Computed values

Calculations on SrZnO2 [Pnma] with HSE06 hybrid DFT yield a computed least direct gap of 3.85 eV, a computed band gap with spin-orbit coupling of 3.85 eV, a density of 5.57 g/cm³ and an energy above competing phases of 0 meV/atom. In experiments on SrZnO2 (Pnma), the band gap is 3.95 eV (nanostructure, optical absorption edge).
Calculations on Ho14Si3As13 [P-6m2] with r2SCAN meta-GGA yield a shear modulus of 57 GPa and a Young's modulus of 140 GPa.